Simulation summary

[PBEsol+DMFT] face-centered cubic metallic rhodium: largest lasting magnetic moment of any d shell in the paramagnetic regime = 0.136 Bohr magnetons, maximum instantaneous local moment of a d shell = 1.326 Bohr magnetons, ratio of the quasiparticle effective mass to the band mass = 1.224
[r2SCAN0] Al2Mg2S2Se3 [P-3m1, trigonal], -4.5% uniaxial strain along [1-100]: calculated Eg^dir = 3.431 eV
[DFT (PBEsol)] Hg3CdH4Br4 [P1, triclinic]: one-third of the trace of the high-frequency dielectric tensor = 3.834, direction-averaged n(0) = 1.958
[r2SCAN+D3(BJ)-ATM] ordered Sr2Se0.5S2.5 [Cm, monoclinic] (remark: without LO-TO splitting): highest optical phonon frequency at Γ = 413 cm-1
[PBEsol+U] BaPBiO6 [P312, trigonal]: effective mass of electrons = 0.47 m_e
[r2SCAN meta-GGA] ZnCdMg2O4 [P-42m, tetragonal]: density = 4.697 g cm⁻³, nearest-neighbor distance averaged over all atoms = 2.006 angstrom, a-axis length = 4.691 angstrom, c-axis length = 4.665 angstrom, mean distance d_avg of the 4 nearest atoms from the O site = 2.031 angstrom
[vdW-DF2] AgCo3NbTa [R3m, rhombohedral] (remark: without LO-TO splitting): highest optical phonon frequency at Γ = 331 cm-1
[r2SCAN+rVV10] Au4Ag2ZnCd [I4/mmm] (remark: doubtful: it includes the strain energy of another functional's geometry): enthalpy of formation = -0.1 eV per atom
[vdW-DF-C09] NbPd2 [Cmcm]: density of electronic states g(E) within roughly 0.2 eV on either side of the Fermi level = 0.856 states/eV per atom
[PET-OMat-S (machine-learned potential)] silver aluminium telluride [P-4m2, tetragonal]: modulus of rigidity (Hill average) = 15.77 GPa, E_Hill = 42.11 GPa, c11 = 69.22 GPa, c12 = 22.55 GPa, c13 = 35.44 GPa, c33 = 58.93 GPa
[r2SCAN meta-GGA] FeAl [Cmcm]: density of electronic states g(E) within roughly 0.2 eV on either side of the Fermi level = 0.432 states/eV per atom, average Fermi velocity = 4.933 10⁵ m/s, near-EF spin polarization = -29.59 %, highest spin moment of any atom = 2.369 Bohr magnetons [experiment: FeAl (Pm-3m): ordered moment = 0 μB (for Fe)]
[DFT (PBEsol)] MgBa2F6 [I4/mmm, tetragonal], +0.75% biaxial strain in the (001) plane: static relative permittivity = 17